First-principles data

We ran r²SCAN-L on Ba3Ta2CrO9 in P-3m1 (+2% [0001] uniaxial strain, lateral dimensions fixed) and found that its magnetic moment per atom is 0.13 μB per atom.
We ran r²SCAN+SOC on LaMnGe in P4/nmm and found that its mean density of states in a window of roughly ±0.2 eV centred on EF is 0.897 states/eV per atom, its highest spin magnetic moment among all atomic sites is 3.486 Bohr magnetons and its largest absolute orbital contribution to an atom's magnetic moment is 0.003 Bohr magnetons. In the lab, it shows an ordered moment of 2.41 μB (for Mn, 280 K, neutron powder diffraction).
When Hg3WN4 in I-42m (+2% [001] uniaxial strain, lateral dimensions fixed) is calculated with r2SCAN (remark: doubtful: the gap is so narrow that the bands may be crossed or inverted), the calculated energy gap is 0.02 eV.
When HgMn2GeO6 in R3 is calculated with M06-SX, the magnetic moment per atom is 0.20 μB per atom.
We ran HSE06 on TiCoGe in P6_3mc and found that its calculated energy gap is 0.00 eV.
We ran PET-OMAD-S (machine-learned potential) on BaZn2As2 in P-3m1 (+1% (0001) biaxial strain) and found that its average volume per atom is 23.8 Å^3/atom. In experiments on unstrained BaZn2As2 (Pnma), the volume is 23.19 Å³/atom (diffraction).
We ran r2SCAN on Sr2Cu2CdGe3 in Amm2 and found that its mean density of states in a window of roughly ±0.2 eV centred on EF is 0.458 states/eV per atom.
When AuNi2Sn3 in P6_3/mmc is calculated with MS2 (remark: doubtful: it includes the strain energy of another functional's geometry), the E_f is -0.31 eV/atom.